1. Cl (Cmce): PBE+D3(BJ) volume 28.9 Å³ per atom [experiment: volume 29.05 Å³/atom (diffraction)]
2. YNdO3 (P3m1), P = 4 GPa: PET-OMat-S (machine-learned potential) volume 14.3 Å³ per atom
3. Zn2SiO4 (I-42d), +1.2% uniaxial strain along [001]: DFT-PBE volume 11.7 Å³ per atom [experiment: unstrained Zn2SiO4 (R-3): volume 12.42 Å³/atom (diffraction)]
4. ordered Mg0.2Zn0.8O (R3m): DFT-PBE volume 12.4 Å³ per atom
5. Zr2Ti2CoPt (C2/m), -1% isotropic strain within the (100) plane: PET-OMat-S (machine-learned potential) volume 17.0 Å³ per atom
6. HfZr2NbO8 (I-4), -3% axial strain in the [001] direction: MACE-MPA-0 (machine-learned potential) volume 11.3 Å³ per atom
7. ordered Ge0.5Si4.5C (Cm), -3% isotropic strain within the (010) plane: DFT-r2SCAN volume 15.9 Å³ per atom
8. Sr2HfSnO6 (I4/m), -1% axial strain in the [110] direction: DFT (LDA) volume 12.9 Å³ per atom
9. Cs2HgTiF6 (Fm-3m), at 3 GPa: DFT-PBEsol volume 19.6 Å³ per atom
10. ordered Si0.5Sn0.5 (P-3m1): MS2 volume 26.3 Å³ per atom
11. HgCdSb (F-43m): DFT-PBEsol volume 26.5 Å³ per atom
12. δ-MgB2H8: DFT-r2SCAN volume 8.5 Å³ per atom
13. rutile germanium oxide (P42/mnm), +1.5% isotropic strain within the (001) plane: DFT-PBE volume 10.0 Å³ per atom [experiment: unstrained GeO2 (P42/mnm): volume 9.26 Å³/atom (diffraction)]
14. rocksalt lead(II) selenide: DFT-PBE volume 30.1 Å³ per atom [experiment: volume 28.67 Å³/atom (298 K, diffraction)]
15. VTiO4 (Cmmm): DFT-PBE volume 10.3 Å³ per atom
16. MnNiAs2S6 (C2): rev-vdW-DF2 volume 18.6 Å³ per atom
17. NaZn4As3 (P4/mmm): DFT-PBEsol volume 20.2 Å³ per atom [experiment: NaZn4As3 (R-3m): volume 20.61 Å³/atom (200 K, diffraction)]
18. Pb4S2SeTe (C2/m): MACE-MPA-0 (machine-learned potential) volume 30.0 Å³ per atom
19. shandite-type Ni3Sn2S2: SevenNet-l3i5 (machine-learned potential) volume 16.9 Å³ per atom [experiment: volume 16.19 Å³/atom (diffraction)]
20. ordered Hf0.5Ti0.5O2 (P2/c): PET-OMat-S (machine-learned potential) volume 11.3 Å³ per atom
21. ordered In0.5Ga1.5O3 (Cm), P = 6 GPa: GFN1-xTB (tight binding) volume 11.7 Å³ per atom
22. ordered Sn0.2Si0.8 (Cm), +0.5% isotropic strain within the (010) plane: DFT-PBE volume 23.3 Å³ per atom
23. Cd2LaTaN4 (I-4m2), P = 3 GPa: MACE-MPA-0 (machine-learned potential) volume 14.0 Å³ per atom
24. InYAl2N4 (P-42m): DFT-r2SCAN volume 13.4 Å³ per atom
25. CoNi3Si8 (Pmmm): GFN1-xTB (tight binding) volume 14.6 Å³ per atom
26. CuPt-ordered GaAlAs2 (R3m): CHGNet 0.3.0 (machine-learned potential) volume 23.6 Å³ per atom
27. InGaAl2P4 (P-42m), -3.6% uniaxial strain along [001]: PET-OMAD-S (machine-learned potential) volume 21.3 Å³ per atom
28. ordered Si2.5Ge0.5C2 (R3m): DFT-PBEsol (remark: doubtful: the cell's symmetry or starting geometry may have kept it from a lower structure) volume 12.0 Å³ per atom
29. litharge (lead monoxide): optB88-vdW volume 21.5 Å³ per atom [experiment: volume 19.65 Å³/atom (30 K, diffraction)]
30. Ti2AlN MAX phase, -2.4% isotropic strain within the (0001) plane: SevenNet-0 (machine-learned potential) volume 13.0 Å³ per atom
31. Ti3VO8 (Immm), +0.5% axial strain in the [010] direction: CHGNet 0.3.0 (machine-learned potential) volume 10.6 Å³ per atom
32. CdCoO2 (P4/mmm): DFT-PBE (remark: not the ground state) volume 11.9 Å³ per atom